Simulation summary

Crystal	Symmetry	System	Functional	Remark	Result	experiment
Pd₂AuBi	Fm-3m	(331) slab	r²SCAN+rVV10	-	surface energy per unit area 1.18 J m⁻²	-
AgCd2InS4	Pmn21	-	DD-RSH-CAM with spin-orbit coupling	-	theoretical VBM–CBM gap 2.43 eV	-
cubic Laves phase LuIr₂	-	-	DFT-r2SCAN	-	ρ_calc 17.88 g cm⁻³; signed distance to the hull of all other phases (positive above) 21 meV/atom; E_coh 7.07 eV/atom; density of states at the Fermi energy 0.55 per eV per atom	-
PbPd₈Se₁₅O₄₀	P1	spin-unpolarized	HSE06+D3	-	theoretical VBM–CBM gap 1.71 eV	-
Ba₃Ge₂B₆O₁₆	P-1	(011) slab	DFT-r2SCAN	-	ionisation energy 6.46 eV	-
Ta₆MnAl₆	R-3m	-	DFT-r2SCAN	-	heat of formation -0.33 eV/atom	-
Na2ZrI6	R-3	-	HSE06+D3	-	theoretical minimum direct band gap 2.57 eV; theoretical energy gap including spin-orbit interaction 2.21 eV; ρ_calc 4.72 g cm⁻³; signed distance to the hull of all other phases (positive above) -2 meV/atom	-
Hg₇Cd₈RuSe₈S₈	P1	-	DFT-HSE06	-	theoretical VBM–CBM gap 0.28 eV	-
Fe₅Ni₂ZnSb₁₆	P2/m	-	DFT-r2SCAN	-	ρ_calc 7.81 g cm⁻³; signed distance to the hull of all other phases (positive above) 86 meV/atom; E_coh 3.10 eV/atom; density of states at the Fermi energy 0.31 per eV per atom	-
alpha-cristobalite gallium phosphate	-	-	DFT-HSE06	-	theoretical minimum direct band gap 6.61 eV; theoretical energy gap including spin-orbit interaction 6.61 eV; ρ_calc 3.07 g cm⁻³; signed distance to the hull of all other phases (positive above) 5 meV/atom	density 3.26 g/cm³ (orthorhombic (pseudotetragonal), metastable modification, X-ray density); GaPO4 (P3121): band gap 7.1 eV
Y5Al2O2	Imma	-	DFT-PBEsol	-	heat of formation -1.47 eV/atom	-
ScZr₂In	I4/mmm	(116) slab	r²SCAN+rVV10	-	surface energy per unit area 1.85 J m⁻²	-
Pd₂Ag₂Al	I4/mmm	-	DFT-PBEsol	-	magnetic moment 0.00 μB/atom	-
LaAgO₂	R-3m	-	r²SCANh	-	theoretical VBM–CBM gap 4.05 eV	-
Ag₂CuAsO₄	P1	-	DFT-r2SCAN	-	r2SCAN high-frequency relative permittivity 6.28	-
Zr₆C₂N	P4₂/mnm	-	r²SCAN+rVV10	-	ρ_calc 6.46 g cm⁻³; signed distance to the hull of all other phases (positive above) 54 meV/atom; E_coh 7.18 eV/atom; density of states at the Fermi energy 0.65 per eV per atom	-
ZnIn₄P₄S	R3m	cobalt interstitial	the study of a defect (r²SCAN, against HSE06's band edges)	-	defect formation enthalpy at mid-gap E_F under the growth conditions most favourable to the defect 1.72 eV; interstitial formation energy at mid-gap (elemental reference) 1.42 eV	-
Sc₂Co₃Si	P6₃/mmc	-	DFT-r2SCAN	-	shear modulus 65 GPa; E 169 GPa	-
Ba₃Er₂O₅I₂	I4/mmm	(001) slab	DFT-r2SCAN	4f levels left out	ionization potential (semilocal DFT) 6.63 eV; electron affinity χ from a semilocal functional 2.34 eV	-
Sr2MnMoO6	P21/c	neutral O vacancy	r²SCAN+U	-	ΔM_tot per vacancy 2 μB	-
Ta3W	Immm	-	revTPSS	-	heat of formation -0.06 eV/atom	-
La₃ZnO₆	Cmc2₁	-	DFT-HSE06	-	theoretical VBM–CBM gap 0.72 eV	-
Y₃BiS₆	P2₁/m	-	DFT-HSE06	-	theoretical VBM–CBM gap 2.00 eV	-
Zn8Ti7TcN16	P1	-	DFT-r2SCAN	the magnetic order is undecided	maximum magnetic moment on an individual atom 0.50 μB; J_s 0.03 T; magnetic energy difference ΔE = E_other − E_FM (lowest-energy other order) 0.0 meV per magnetic atom	-